First-principles data

anatase-type SnO₂ [I4₁/amd] by PBE0+D3(BJ)-ATM -> computed lowest direct bandgap 4.430 eV [measured: SnO2 (P42/mnm): band gap = 3.6 eV (300 K, optical)]
InGaAl₄N₆ [Cm], under biaxial strain of -2% in the (010) plane by HSE06@PBE -> computed lowest direct bandgap 3.639 eV
ordered MgSn₀.₅Si₀.₅O₃ [R3] by PBE+D3(BJ) -> computed lowest direct bandgap 3.638 eV
PbAl₂TiO₆ [P4/mmm], at 10 gigapascals by HSE -> computed lowest direct bandgap 1.835 eV
ordered Ge₀.₇₅Si₀.₂₅ [P3m1] by rSCAN -> computed lowest direct bandgap 0.469 eV
Cs₆OBr₄ [R3̄c], under biaxial strain of -0.8% in the (0001) plane by HSE06+D3(BJ) -> computed lowest direct bandgap 2.925 eV
InGaAs2 [P3m1] by HSE -> computed lowest direct bandgap 0.441 eV [measured: Ga0.5In0.5As (alloy, F-43m): band gap = 0.72 eV (polycrystal, 300 K, direct, n = 5e16 to 2.5e18 cm-3, photoconductivity)]
SnZrO₃ [Pm3̄m], at 5 gigapascals by HSE -> computed lowest direct bandgap 2.626 eV
MgZn₂S₂Se [P3m1] by HSE06@PBE -> computed lowest direct bandgap 2.628 eV
RbLuF₄ [R3̄m] by GGA-PBEsol (remark: doubtful) -> computed lowest direct bandgap 7.094 eV
ordered AlP₀.₂₅As₀.₅Sb₀.₂₅ [Pm], under biaxial strain of -0.75% in the (010) plane by HSE06@PBE -> computed lowest direct bandgap 1.548 eV
ordered Mg₀.₂₅Cd₀.₂₅Zn₀.₅Te [P3m1] by HSE06@PBE -> computed lowest direct bandgap 1.771 eV
LiAlS₂ [R3m] by GW (G0W0 from PBE) -> computed lowest direct bandgap 3.347 eV
Lu2GaBiO6 [P-6m2] by PBE0@PBE -> computed lowest direct bandgap 4.452 eV
In₂CH₂ [I4̄m2], lattice fixed to that of Y₂CH₂ by PBE0 -> computed lowest direct bandgap 2.194 eV
CsCl-type RbCl by GGA-PBEsol -> computed lowest direct bandgap 5.025 eV [measured: RbCl (rock salt, Fm-3m): band gap = 8.5 eV (mostly low-temperature values)]
ordered Ga₀.₇₅Al₀.₂₅N [P3m1] by GW (G0W0 from PBEsol) -> computed lowest direct bandgap 3.621 eV [measured: Ga0.75Al0.25N (alloy, P63mc): band gap = 3.95 eV (film, 106 nm, 300 K, spectroscopic ellipsometry)]
BaCaTi2O6 [P4/mmm] by DFT-LDA -> computed lowest direct bandgap 2.104 eV
wurtzite CdS [P63mc] by r2SCANh -> computed lowest direct bandgap 2.157 eV [measured: band gap = 2.4 eV (bulk)]
Sc₂Ge₂Se₅ [P3̄m1] by rev-vdW-DF2 -> computed lowest direct bandgap 0.780 eV
Ga5P2As2Sb [Cm] by DFT-LDA -> computed lowest direct bandgap 0.414 eV
ordered CdS₀.₅Te₀.₅ [P3m1], under biaxial strain of +2% in the (0001) plane by B3LYP -> computed lowest direct bandgap 1.167 eV
Ba₂ZrS₄ [I4/mmm] by HSE06@PBE -> computed lowest direct bandgap 1.763 eV
SrPbZr₂O₆ [I4̄2m] by HSE06@PBE -> computed lowest direct bandgap 4.644 eV
anti-K2NiF4-type Ca₄As₂O, +2% strain along the [001] axis, no transverse cell relaxation by HSE06@PBE -> computed lowest direct bandgap 2.384 eV
ordered SnPtS₃.₅Se₀.₅ [Cm] by HSE06@PBE -> computed lowest direct bandgap 1.844 eV
PbZnO₂ [P4/nmm], under biaxial strain of +2% in the (001) plane by GGA-PBEsol -> computed lowest direct bandgap 0.826 eV
In2PAs [P-4m2] by GW (G0W0 from PBE) -> computed lowest direct bandgap 0.601 eV
B1 CsH by GW (G0W0 from PBE) -> computed lowest direct bandgap 4.179 eV [measured: band gap = 4.4 eV (at zero pressure)]
cubic perovskite PbTiO₃ by PBE+U -> computed lowest direct bandgap 2.050 eV
CdO [Fm3̄m] by HSE -> computed lowest direct bandgap 2.145 eV [measured: smallest direct gap = 2.28 eV (100 K, thermoreflectance)]
cubic CdSe [F4̄3m], -0.5% uniaxial strain parallel to [110] by DFT-LDA -> computed lowest direct bandgap 0.347 eV [measured: unstrained CdSe (zincblende, F-43m): band gap = 1.67 eV]